We ran SevenNet-0 (machine-learned potential) on Ti2SnSiO8 (Pmmm) (pressurized to 8 GPa) and found that its cell volume per atom is 10 Å^3/atom.
We ran r2SCAN on a sheet of VCrCl6 (+3% biaxial strain in its plane) and found that its largest local magnetic moment (spin contribution) is 2.969 μB.
We ran PBE on ordered W0.8Mo0.2N (Cm) (uniaxial [100] strain of +1%) and found that its average DOS within approximately ±0.2 eV of the Fermi level is 0.548 states/eV per atom, its energy relative to the unstrained structure is 1.194 meV/atom and its longitudinal stress in uniaxial tension (+) or compression (−) is 3.798 GPa.
We ran PBE on HfZr3Se8 (Pmmm) and found that its cell volume per atom is 24 Å^3/atom.
When NaCuO (Cmme) (at the lattice parameters of AgCuO) is calculated with PBE, the calculated electronic band gap is 1.3 eV.
We ran GFN1-xTB (tight binding) on Ti2SnMoS8 (C2/m) and found that its cell volume per atom is 19 Å^3/atom.
We ran SevenNet-0 (machine-learned potential) on IrCuAl2 (P63mc) (uniaxial [1-100] strain of -1.2%) and found that its cell volume per atom is 15 Å^3/atom.
When In2Y3Al3N8 (Cm) is calculated with SevenNet-0 (machine-learned potential), the cell volume per atom is 15 Å^3/atom.
When CaC2-type SrC2 (uniaxial [001] strain of +2%) is calculated with HSE06@PBE, the calculated electronic band gap is 2.9 eV.
When Co10NiCu (P3m1) (under biaxial strain of -1.6% in the (0001) plane) is calculated with PBE, the largest local magnetic moment (spin contribution) is 1.734 μB and the mean in-plane stress (negative in compression) is -7.623 GPa.
We ran RPBE on ScRu (Pm-3m) (at the lattice parameters of ScPt) and found that its average DOS within approximately ±0.2 eV of the Fermi level is 1.110 states/eV per atom, its Fermi velocity averaged over the Fermi surface is 4.436 10⁵ m/s, its isotropic shear modulus μ (Hill approximation) is 38.29 GPa, its modulus of elasticity (Hill average) is 100.9 GPa, its elastic tensor component C11 is 168.6 GPa and its elastic tensor component C12 is 53.63 GPa. In experiments on unstrained ScRu (B2, Pm-3m), the Young's modulus is 155 GPa.
When SbAlSe2Te (R3m) is calculated with LDA, the formation energy from the elements is -0.4 eV/atom.
We ran GFN1-xTB (tight binding) on Cu (Fm-3m) (at 2.5 GPa) and found that its cell volume per atom is 14 Å^3/atom. Experiment gives Cu (Fm-3m) at ambient pressure a volume of 11.81 Å³/atom (diffraction).
We ran PBEsol on LuScO3 (R3m) and found that its calculated min. direct gap is 3.539 eV.
We ran PBEsol on Cu2ZnO4 (I41/amd) (under biaxial strain of -1.5% in the (100) plane) and found that its lattice constant c is 10.23 angstrom, its mass density is 5.711 g cm⁻³, its average distance from each atom to its closest neighbor is 1.852 angstrom, its shortest center-to-vertex distance in the Cu coordination polyhedron is 1.832 angstrom, its maximum first-shell bond length around copper is 1.838 angstrom and its lattice strain Δd/d0 of the (100) planes is 0.808 %.
When AgAuCd2Bi2 (R3m) is calculated with WC, the average DOS within approximately ±0.2 eV of the Fermi level is 0.360 states/eV per atom.
When Sc2TaVO8 (I-4) (under biaxial strain of -1% in the (001) plane) is calculated with r2SCAN, the a-axis lattice constant is 4.886 angstrom, the lattice constant c is 10.61 angstrom, the mass density is 5.896 g cm⁻³, the average distance from each atom to its closest neighbor is 1.861 angstrom, the shortest center-to-vertex distance in the O coordination polyhedron is 1.725 angstrom and the maximum first-shell bond length around oxygen is 2.219 angstrom.
We ran PBE on LaMn2Rh (Ama2) and found that its a-axis lattice constant is 17.85 angstrom, its cell parameter along the b axis is 9.554 angstrom and its lattice constant c is 5.200 angstrom.
When B5N3As2 (Imm2) is calculated with GFN1-xTB (tight binding), the lowest q = 0 optical phonon frequency ν_opt (minus sign if imaginary) is 185.6 1/cm.
When CsCl-type CoGa (under biaxial strain of +2% in the (110) plane) is calculated with SevenNet-0 (machine-learned potential), the energy relative to the unstrained structure is 7.839 meV/atom and the mean in-plane stress (negative in compression) is 4.909 GPa.
When CdCuO2 (Pmc21) is calculated with PBE, the largest local magnetic moment (spin contribution) is 0.661 μB.
When perovskite TlMnF3 (uniaxial [001] strain of +2.25%) is calculated with PBEsol+U (remark: doubtful), the directionally averaged hole effective mass (harmonic mean) is 3.318 m₀.
We ran PBE on MgZnO2 (Cm) (+4.5% uniaxial strain along [001], other dimensions held) and found that its average distance from each atom to its closest neighbor is 2.018 angstrom, its shortest center-to-vertex distance in the Zn coordination polyhedron is 2.026 angstrom and its maximum first-shell bond length around zinc is 2.057 angstrom.
When wurtzite-derived ZnSiN2 (uniaxial [010] strain of -2%) is calculated with PBEsol, the calculated min. direct gap is 3.679 eV.